DFT results

Experiment gives unstrained GeTe (rhombohedral, R3m) a highest zone-centre phonon of 122 cm⁻¹ (A1 mode, Raman).
Task: estimate the CHGNet 0.3.0 (machine-learned potential) result for α-GeTe in R3m (+3% biaxial (11$\bar{2}$0) strain at constant perpendicular cell length) (remark: without LO-TO splitting).
Answer: highest-frequency Γ mode without LO–TO splitting 80 cm^-1

Task: estimate the PET-OMAD-S (machine-learned potential) result for NaZnP in P4/nmm.
Answer: shear modulus (VRH average) 27.06 GPa, VRH Young's modulus 67.86 GPa, second-order elastic constant C$_{11}$ 105.5 GPa, second-order elastic constant C$_{12}$ 21.93 GPa, second-order elastic constant C$_{13}$ 23.27 GPa and second-order elastic constant C$_{33}$ 71.87 GPa

Measurements on AlPt (P213) find a formation enthalpy of -47.95 kcal/mol (298 K).
Q: What does DFT-LDA give for B20 AlPt in P2$_{1}$3?
A: The E$_{form}$ is -1.1 eV per atom.

Q: What does DFT (PBEsol) give for ZnGeN2 in R-3m (-1.2% biaxial strain in the (0001) plane)?
A: The bulk modulus B$_{0}$ is 236 GPa.

Task: estimate the DFT-LDA result for ZnSe in P6$_{3}$/mmc (remark: doubtful).
Answer: N(E) within ~0.2 eV of E$_{F}$ 0.068 states/eV per atom

Task: estimate the DFT (PBEsol) result for InPd$_{2}$Au in P3m1.
Answer: resistivity ρ at 300 K 12 μΩ cm

In experiments on LiO (P63/mmc) at ambient pressure, the volume is 8.47 Å³/atom (diffraction).
Q: What does DFT (PBE) give for hexagonal LiO (at a pressure of 6 GPa)?
A: The average volume per atom is 8 Å^3/atom.

Q: What does r2SCAN meta-GGA give for B2 RuZr in Pm$\bar{3}$m (under biaxial strain of +3% in the (001) plane)?
A: The product of resistivity and electron mean free path along the c direction is 18.16 10⁻¹⁶ Ω m², the E$_{strain}$ is 36.81 meV/atom and the direction-averaged in-plane stress σ$_{ip}$ (positive for tension) is 11.10 GPa.

Measurements on unstrained AlP (F-43m) find a band gap of 2.45 eV (300 K).
Q: What does DFT-LDA give for cubic AlP (under biaxial strain of +1% in the (001) plane)?
A: The theoretical VBM–CBM gap is 1.4 eV.

Task: estimate the DFT (PBEsol) result for TiAlC$_{2}$ in R$\bar{3}$m.
Answer: bulk modulus B$_{0}$ 228 GPa

Task: estimate the r2SCAN+rVV10 result for ordered In$_{0.5}$Ga$_{0.5}$P$_{0.5}$As$_{0.5}$ in R3m.
Answer: theoretical VBM–CBM gap 0.8 eV

In the lab, unstrained Au2Ba (P6/mmm) shows a volume of 27.44 Å³/atom (diffraction).
Q: What does optB88-vdW give for Au$_{2}$Ba in P6/mmm (under biaxial strain of +0.5% in the (10$\bar{1}$0) plane)?
A: The average volume per atom is 29 Å^3/atom.

Q: What does vdW-DF2 give for tetragonal BaO$_{2}$ (under biaxial strain of +2.4% in the (001) plane)?
A: The E$_{strain}$ is 9.684 meV/atom and the direction-averaged in-plane stress σ$_{ip}$ (positive for tension) is 3.358 GPa.

Q: What does r2SCAN meta-GGA give for RbO$_{2}$ in I4/mmm (keeping the BaO$_{2}$ lattice)?
A: The N(E) within ~0.2 eV of E$_{F}$ is 1.849 states/eV per atom and the Fermi velocity averaged over the Fermi surface is 1.106 10⁵ m/s.

Q: What does AM05 give for HgZn2S3 in P3m1?
A: The Θ$_{D}$ (elastic) is 260.7 K.

Q: What does DFT (PBEsol) give for AgZnSb in F$\bar{4}$3m?
A: The ρ$_{calc}$ is 7.661 g/cm3, the average distance from each atom to its closest neighbor is 2.749 Å, the cell parameter a is 6.348 Å and the average nearest-neighbor distance at the 4-coordinate Zn site is 2.749 Å.

Measurements on unstrained SiC (F-43m) find a volume of 10.35 Å³/atom (diffraction).
Task: estimate the Tersoff (force field) result for 3C-SiC in F-43m (+2% uniaxial strain along [001]).
Answer: average volume per atom 10 Å^3/atom

Q: What does DFT (PBEsol) give for B2 TiAl in Pm-3m?
A: The average volume per atom is 16 Å^3/atom.

Q: What does DFT (PBEsol) give for ordered KMgSb$_{0.5}$P$_{0.5}$ in Imma (remark: doubtful)?
A: The direction-averaged hole mass m$_{h}$ (harmonic mean) is 0.624 m_e.

Task: estimate the r2SCAN meta-GGA result for ordered Ga$_{0.25}$Al$_{0.5}$In$_{0.25}$N in I$\bar{4}$2m.
Answer: theoretical VBM–CBM gap 2.4 eV

Task: estimate the PBE0@PBE result for NbNaS$_{2}$ in P6$_{3}$/mmc (-0.5% [0001] uniaxial strain).
Answer: theoretical VBM–CBM gap 1.6 eV

Q: What does GW (G₀W₀@LDA) give for B3 BeS (-0.5% [110] uniaxial strain)?
A: The theoretical E$_{g}$^dir is 7.309 eV.

Experiment gives HfB2 (P6/mmm) a Debye temperature of 550 K.
Q: What does DFT (PBEsol) give for AlB2-type HfB2 in P6/mmm?
A: The Θ$_{D}$ (elastic) is 722.0 K.

Task: estimate the PET-OMat-S (machine-learned potential) result for ordered Si$_{0.5}$Ge$_{0.25}$Sn$_{0.25}$ in Fmm2 (-0.5% [010] uniaxial strain).
Answer: average volume per atom 26 Å^3/atom

In experiments on Ir3Nb (Pm-3m), the volume is 14.75 Å³/atom (diffraction).
Q: What does r2SCAN meta-GGA give for L12 Ir$_{3}$Nb?
A: The average volume per atom is 15 Å^3/atom.

Task: estimate the DFT (PBEsol) result for rock-salt SrSe in Fm$\bar{3}$m (-0.75% [001] uniaxial strain) (remark: doubtful).
Answer: electron band mass 0.37 m_e

Task: estimate the DFT (PBEsol) result for Al2BSb3 in P3m1 (remark: without LO-TO splitting).
Answer: highest-frequency Γ mode without LO–TO splitting 547 cm^-1

Q: What does GW (G₀W₀@PBEsol) give for GaAlN2 in R3m?
A: The theoretical VBM–CBM gap is 4.1 eV.

Q: What does r2SCAN meta-GGA give for rock-salt ScP in Fm-3m?
A: The unscreened plasma energy averaged over polarisation directions is 2.680 eV, the orientation-averaged ρλ product is 49.81 10⁻¹⁶ Ω m², the Poisson's ratio ν$_{H}$ in the Hill approximation is 0.222, the polycrystalline longitudinal sound velocity is 7.645 km s⁻¹, the polycrystalline shear wave velocity is 4.572 km s⁻¹ and the Θ$_{D}$ (elastic) is 566.5 K.

Q: What does PBE+D4 give for Ag$_{3}$KCl$_{4}$ in Pm$\bar{3}$m?
A: The electron band mass is 0.29 m_e.

Q: What does DFT (PBEsol) give for ordered Mg$_{0.5}$Hg$_{0.5}$Se in R3m (remark: without LO-TO splitting)?
A: The highest-frequency Γ mode without LO–TO splitting is 270 cm^-1.

Q: What does DFT (PBEsol) give for GaAuPdSn in P3m1?
A: The average volume per atom is 19 Å^3/atom.